V6NiGa (#200), in the Mo6NiGa lattice | r²SCAN | electronic DOS in a window of about ±0.2 eV centered on the Fermi energy: 1.167 states/eV per atom | spin polarization around the Fermi energy: 25.27 % | maximum local spin moment: 0.497 Bohr magnetons
Y5AgSe8 (#82), applied [001]–[100] shear of +1.12% | HSE12s | strong optical absorption onset E_onset at 10 μm⁻¹: 2.996 eV | power reflection coefficient at 589 nm: 26.63 % | real refractive index (589 nm): 3.132 | k at 589 nm: 0.000 | real refractive index (193 nm): 1.959 | k at 193 nm: 2.004
MoNi7 (#225), (001) biaxial strain, ε_∥ = -4.5%, ε_⊥ = 0 | MACE-MPA-0 (machine-learned potential) | elastic strain energy: 84.09 meV/atom | half-trace of the in-plane stress tensor (compression negative): -30.38 GPa
C14H24Pb2 (#12) | HSE06+D3 | calculated lowest direct bandgap: 5.526 eV
germanium disulfide (#72) | DFT-LDA | electron effective mass m*: 0.61 m0
Ca2AlTaO6 (#225), in the Sr2AlTaO6 lattice | HSE | strong optical absorption onset E_onset at 10 μm⁻¹: 5.979 eV | power reflection coefficient at 589 nm: 10.47 % | real refractive index (589 nm): 1.957 | k at 589 nm: 0.000 | real refractive index (193 nm): 3.116 | k at 193 nm: 0.675
Fe7Pb (#139) | SCAN+rVV10 | total magnetic moment per atom: 2.24 μB/atom
CaInI3 (P21/m) | vdW-DF3-opt1 | calculated lowest direct bandgap: 2.756 eV
RbBrCl2 (#166), (0001) in-plane biaxial strain of -1% | DFT-LDA | average volume per atom: 26.7 Å^3/atom
BaPbAu2As2 (#164), in the BaCaAu2As2 lattice | r²SCAN | calculated band gap: 0.00 eV
tin(II) telluride (#139) | SCAN | electronic DOS in a window of about ±0.2 eV centered on the Fermi energy: 0.161 states/eV per atom | average v_F: 4.833 10⁵ m/s
CuSn3Zn2O6 (Cmm2) | r²SCAN+D3(BJ) | ρ: 5.259 g/cm3 | nearest-neighbor distance averaged over all atoms: 2.020 angstrom | a-axis lattice constant: 5.422 angstrom | unit-cell edge length b: 16.23 angstrom | cell length c: 4.639 angstrom | mean distance between the copper site and the 4 closest atoms: 1.940 angstrom
Ti2TaRu (Ama2) | SevenNet-0 (machine-learned potential) (remark: without LO-TO splitting) | ω_max(Γ): 171 cm-1
MgMnTeO6 (#149) | DD-r²SCANH (remark: not the ground state) | total magnetic moment per atom: 0.33 μB/atom
Cs2CuAuCl2Br4 (#139), ε = -3% along [100], all other strain components zero | r²SCAN (remark: doubtful) | hole effective mass (harmonic mean over directions): 0.288 m0
Pb2Cd3S3Se2 (R3m) | SOGGA (remark: doubtful: it includes the strain energy of another functional's geometry) | formation energy per atom: -0.41 eV per atom
In2PbCl2Br2 (C2/m), -2.4% biaxial strain in the (001) plane | r²SCAN+rVV10 | a-axis lattice constant: 15.01 angstrom | unit-cell edge length b: 4.180 angstrom | cell length c: 7.954 angstrom | ρ: 4.837 g/cm3 | nearest-neighbor distance averaged over all atoms: 2.974 angstrom | shortest Pb–X distance (X in the first shell): 2.888 angstrom
SrAg2IrF8 (#10) | SevenNet-l3i5 (machine-learned potential) (remark: doubtful: it relaxed to a cell whose proportions differ from the given one's by over 8%) | formation energy per atom: -1.96 eV per atom
Ru6Al5Ga3 (Pm) | r²SCAN | electronic DOS in a window of about ±0.4 eV centered on the Fermi energy: 0.482 states/eV per atom
C26H8Br2F14N2O4 (#2) | r²SCAN+D3(BJ) (remark: doubtful: two programs disagree under rVV10) | unit-cell edge length b: 11.05 angstrom | cell length c: 11.38 angstrom
Sc4C3P (#166) | PET-OMat-S (machine-learned potential) | min. optical phonon freq. at Γ (imag. as negative): 115.4 cm-1
CaTiP2O8 (#12), (100) in-plane biaxial strain of +1.2% | r²SCAN | distance from P to its farthest first-shell neighbor: 1.557 angstrom | ε_⊥ (normal to the (100) plane): -0.757 %
YLuAu6 (#25), ε = +1.5% along [001], all other strain components zero | r²SCAN+SOC | electronic DOS in a window of about ±0.2 eV centered on the Fermi energy: 0.327 states/eV per atom | elastic strain energy: 2.623 meV/atom | uniaxial stress (+ tensile, − compressive): 2.815 GPa
C8H7BrO2Ru (P-1) | HSE06+D3(BJ) | calculated lowest direct bandgap: 3.835 eV
ScNbMnFe (#215) | r²SCAN | total magnetic moment per atom: 0.48 μB/atom
C20H10N2 (#2) | r²SCAN+D4 | hole effective mass (harmonic mean over directions): 2.960 m0
Sc7AlN8 (#44), P = 8 GPa | GGA-PBEsol | electron effective mass m*: 0.36 m0
LuHBrI (#164) | rev-vdW-DF2 | shear modulus (VRH average): 17.53 GPa | Young's modulus (Voigt–Reuss–Hill average): 43.73 GPa | elastic stiffness c11: 96.51 GPa | elastic stiffness c12: 23.95 GPa | elastic stiffness c13: 7.30 GPa
Y4SiPTeSe (Imma), C2/m order with 100% unlike pairs | DFT-LDA (remark: doubtful: it includes the strain energy of another functional's geometry) | energy per atom referenced to the P2/m atomic arrangement: 71.58 meV/atom
Ti4NiRh (P4/mmm), -3% biaxial strain in the (001) plane | HSE | calculated band gap: 0.00 eV
γ-magnesium hydride, uniaxial strain ε = -1.6% along [010] | GGA-PBEsol | average volume per atom: 9.7 Å^3/atom; vs observed: unstrained MgH2 (P42/mnm): volume = 10.27 Å³/atom (diffraction)
orthorhombic SRO | r²SCAN | formation energy per atom: -2.05 eV per atom